Computed values

TASK predicts that Cs2LiAlCl6 (Fm-3m) has a mean electron effective mass of 0.66 electron masses.
PET-OMAD-S (machine-learned potential) predicts that SnAuAg (R-3m) has a volume of 21.0 Å³ per atom.
DD-RSH-CAM gives ZnCdSSe (Cm) a calculated band gap of 2.55 eV. Measurements on Cd0.5Zn0.5S0.5Se0.5 (wurtzite, P63mc) find a band gap of 2.43 eV (film, 300 K, optical transmission).
PBEsol gives ZnHg2CdTe4 (I-4) a formation energy of -0.26 eV per atom.